DFT results

HSE06 predicts that Sr3CaMg2 in P4/mmm (remark: doubtful: it includes the strain energy of another functional's geometry) has an E_form of -0.03 eV per atom.
PBEsol predicts that Mg3Cd3Zn2O8 in P4mm, tetragonal has a Hill-averaged shear modulus GH of 64.10 GPa, an E_Hill of 168.7 GPa, an elastic stiffness c11 of 252.2 GPa, an elastic stiffness c12 of 97.46 GPa, an elastic stiffness c13 of 112.8 GPa and an elastic stiffness c33 of 221.9 GPa.
rVV10 predicts that MoWSe2Te2 in P-6m2, hexagonal has an E_form of -0.29 eV per atom.
PBEsol predicts that Ta2W2Nb in I4mm, tetragonal has an elastic stiffness c33 of 355.6 GPa, an elastic stiffness c44 of 54.51 GPa, a direction-averaged ωp of 7.342 eV, an ab-plane unscreened plasma frequency of 7.766 eV, a Drude plasma energy ħω_p along the c axis of 6.410 eV and a ρ × λ (directional average) of 6.386 10⁻¹⁶ Ω m².
HSE06 predicts that K2H2Se in C2/c has a volume per atom of 23.2 A^3/atom.
r2SCAN gives K2NaLiTe2 in P-4m2, tetragonal a static dielectric constant ε0 of 8.7.
QSGW predicts that TiSiO4 in I-4, tetragonal ((001) in-plane biaxial strain of -1.5%) (remark: doubtful: the result may owe much to the strain of another method's geometry) has a theoretical energy band gap of 9.05 eV.
PET-MAD-S 1.6 (machine-learned potential) gives MgCuP in P4/nmm, tetragonal a Hill-averaged shear modulus GH of 47.87 GPa, an E_Hill of 122.7 GPa, an elastic stiffness c11 of 175.7 GPa, an elastic stiffness c12 of 33.82 GPa, an elastic stiffness c13 of 66.77 GPa and an elastic stiffness c33 of 156.6 GPa.
HSE06+D3(BJ) gives Sb3GaSeS3Te2 in Cm, monoclinic a theoretical energy band gap of 1.00 eV.
MS0 predicts that Ni3AuSn2 in P-3m1, trigonal has a density of states within about 0.2 eV of the Fermi energy of 0.392 states/eV per atom.
PBEsol gives quaternary Heusler MnFeCoSi a bulk elastic modulus of 257 GPa.
vdW-DF2 predicts that TaTi2N3 in P31m, trigonal has a theoretical energy band gap of 0.00 eV.
PBEsol gives Ga2AlBAs4 in R3m an E_form of -0.12 eV per atom.
PBEsol predicts that Y3PdIn2Al3 in P-62m has a ρ(300 K) of 32.2 μΩ-cm.
PBEsol gives Ba2AuAgAs2 in Amm2, orthorhombic a volume per atom of 26.6 A^3/atom.
HSE06 predicts that CrSi2 in Fddd, orthorhombic ((001) in-plane biaxial strain of +1%) has a theoretical lowest direct bandgap of 1.086 eV, a total energy per atom referenced to zero strain of 2.568 meV atom⁻¹ and an average in-plane stress (tensile positive) of 3.480 GPa. Experiment gives unstrained CrSi2 (P6222) a smallest direct gap of 0.67 eV (optical absorption).
WC gives ScInTe2 in C2/m a theoretical energy band gap of 0.00 eV.
HISS gives ZrCo2Ge in Immm a theoretical energy band gap of 0.00 eV.
r2SCAN gives Ru3Sb2 in P-3m1, trigonal a density of 10.20 g/cc, an average nearest-neighbour interatomic distance of 2.600 angstrom, a length of lattice vector a of 4.310 angstrom, a lattice constant c of 5.529 angstrom and a mean distance between the antimony site and the 7 closest atoms of 2.647 angstrom.
PET-MAD-S 1.6 (machine-learned potential) predicts that TaCu5 in P4/mmm (remark: doubtful: it relaxed to a cell whose proportions differ from the given one's by over 8%) has a volume per atom of 12.6 A^3/atom.
TM gives BiO2 in C2/c, monoclinic a theoretical energy band gap of 1.25 eV. Experiment gives BiO2 (C2/c) an optical gap of 2.0 eV (at an unstated temperature).
MVS gives CoNiZnSi in F-43m, cubic (remark: doubtful) a magnetization M of 0.29 Bohr magnetons per atom.
r2SCAN gives CrB3 in R-3m (remark: without LO-TO splitting) a highest Γ-point phonon frequency of 1009 cm⁻¹.
SG4 gives CuPd2In3 in P4/mmm, tetragonal a theoretical energy band gap of 0.00 eV.
r2SCAN+rVV10 predicts that ZrTi3Au4 in P4mm, tetragonal has a density of states within about 0.2 eV of the Fermi energy of 0.512 states/eV per atom.
rVV10 gives InGeSbSe4 in R3m, rhombohedral a lowest optical-branch frequency at the BZ center (negative for an imaginary mode) of 37.16 cm⁻¹.
PBEsol predicts that Ba2CaWO6 in C2/m, monoclinic (uniaxial strain ∥ [001]: +2%, transverse dimensions constant) (remark: without LO-TO splitting) has a highest Γ-point phonon frequency of 797 cm⁻¹. Measurements on unstrained Ba2CaWO6 (I4/m) find a highest zone-centre phonon of 834 cm⁻¹ (powder, Raman).
SCAN+rVV10 gives Ga7AlAs7P in R3m, rhombohedral (remark: doubtful: it includes the strain energy of another functional's geometry) an E_form of -0.39 eV per atom.
HISS predicts that Be2Zn2STe3 in Pmm2 has a me* of 0.38 m0.
HSE06+D3(BJ) predicts that HfTiSe2Te2 in P2/m (+2% uniaxial strain along [010]) (remark: without LO-TO splitting) has a highest Γ-point phonon frequency of 269 cm⁻¹.
r2SCAN+rVV10 gives Ag2InGaSSe3 in P1 an E_form of -0.54 eV per atom.
LDA predicts that Sc2S3 in R-3c, rhombohedral ((11-20) in-plane biaxial strain of +1.6%) has a theoretical energy band gap of 1.28 eV. Experimentally, unstrained Sc2S3 (Fddd) has a band gap of 2.8 eV.